| Crystal | Symmetry | System | Theory | Theoretical VBM–CBM gap [eV] | experiment |
|---|---|---|---|---|---|
| (SF6)7(AsF6) | Im-3m | - | HSE06 | 0.00 | - |
| Rb2AsS3 | C2/m | - | HSE06 | 2.89 | - |
| Ge2Te2S | Cmc21 | - | HSE06 | 0.00 | - |
| Cd5Al2Te8 | I-4m2 | - | HSE06 | 1.97 | - |
| m-lithium zirconate | - | - | HSE06 | 5.52 | smallest direct gap 5.5 eV (powder, UV-vis diffuse reflectance) |
| Zr3SnO7 | P21/m | - | HSE06 | 3.73 | - |
| Ti16Ni8P12O | Amm2 | no spin | r²SCAN | 0.00 | - |
| Bi3SbTe6 | R3m | - | HSE06 with spin-orbit coupling | 0.06 | - |
| YSc3O6 | P21/m | - | HSE06 | 4.26 | - |
| Cd2Ge2As3N | C2 | - | r²SCAN+rVV10 | 0.00 | - |
| yttrium monochloride | R-3m | - | r²SCAN | 0.00 | - |
| ZnIn2GeN4 | I-42m | - | r²SCAN+rVV10 | 0.76 | - |
| YZn3Ga | I4mm | - | r²SCAN | 0.00 | - |
| Cu3Ga2(SeO3)6 | P21/c | - | r²SCAN | 1.22 | - |
| MnInAlSe4 | I-4 | - | HSEsol | 2.55 | - |
| hexagonal strontium aluminate | P6322 | - | HSE06 | 5.18 | SrAl2O4 (P21): band gap 6.5 eV |